First-principles data

Within LDA, Sc3In2Te6 (C2/m, monoclinic) (remark: doubtful: it includes the strain energy of another functional's geometry) is found to have an E_f of -0.94 eV atom⁻¹.
A neutral La interstitial in La2OS2 (Ibam) (30-atom cell) was studied in rSCAN, where its calculated largest gap near E_F equals 1.472 eV and its calculated E_LUMO − E_HOMO equals 0.000 eV.
the BaCdBiF (100) surface (P4/nmm, tetragonal) (9.3 Å film) was studied in r2SCAN, where its E_vac − E_CBM equals 2.20 eV.
A neutral Sn vacancy (site 3 of 6) in Sn6Ge3Si (Cm) (30-atom cell, from the pure elements) was studied in SevenNet-0 (machine-learned potential), where its formation enthalpy equals 0.57 eV.
the WIr8 (001) surface (I4/mmm, tetragonal) (7.7 Å film) was studied in PET-MAD-S 1.6 (machine-learned potential), where its surface energy equals 3.16 J m⁻².
Within PBEsol, a Br substitutional on Se (Br_Se) (site 1 of 3) in ordered Sc2S0.5Se2.5 (C2/m, monoclinic) (1 in 15) (remark: doubtful: it relaxed to a cell whose proportions differ from the given one's by over 8%) is found to have a mean density of states in a window of roughly ±0.4 eV centred on E_F of 0.102 states/eV per atom.
Neutral Kr in an interstitial position (Kr_i) in KInH (R-3m, rhombohedral) (24-atom cell) was studied in r2SCAN, where its largest displacement magnitude among host-lattice atoms equals 0.084 Å.
Within AM05, LaScRhSi2 (I-4m2, tetragonal) is found to have a mean density of states in a window of roughly ±0.4 eV centred on E_F of 0.439 states/eV per atom.
Within PBEsol, Pt7Ag5 (P2/m, monoclinic) is found to have a mean density of states in a window of roughly ±0.4 eV centred on E_F of 0.848 states/eV per atom, an isotropic shear modulus μ (Hill approximation) of 58.15 GPa, a Hill Young's modulus E_H of 159.3 GPa, a Poisson's ratio from the Hill-averaged bulk and shear moduli of 0.370, a longitudinal acoustic velocity (polycrystalline average) of 4.077 km s⁻¹ and an aggregate shear-wave velocity V_S of 1.852 km s⁻¹.
Within BLYP, Al substituting for Ga in Pt2AgGa (P4/mmm) (1 in 8) (remark: doubtful: it includes the strain energy of another functional's geometry) is found to have a ΔE_sub of -1.53 eV.
Ti3Bi (I4/mcm, tetragonal) was studied in PET-OMAD-S (machine-learned potential), where its bulk modulus equals 95 GPa.
the CaY2Te3 (010) surface (Immm, orthorhombic) (6.1 Å film) was studied in mBEEF, where its WF equals 3.14 eV.
the Au7Ag2 (0001) surface (P-31m, trigonal) (14.2 Å film) was studied in LDA (remark: doubtful), where its WF equals 5.24 eV.
Within PBEsol, neutral antisite Si on the Zr sublattice (Si_Zr) in ZrRu2Si2 (I4/mmm, tetragonal) (25-atom cell) is found to have a mean density of states in a window of roughly ±0.4 eV centred on E_F of 0.491 states/eV per atom.
A (110) film of Au2Al (about 8 Å thick, with Ga for the outermost Al) was studied in PBEsol, where its WF equals 4.69 eV.
high-pressure δ-vanadia was studied in HSE06, where its calculated largest gap near E_F equals 2.559 eV and its calculated E_LUMO − E_HOMO equals 2.559 eV. When V2O5 (orthorhombic Pmmn) is measured, the optical gap is 2.08 eV (powder, 300 K, UV-vis diffuse reflectance).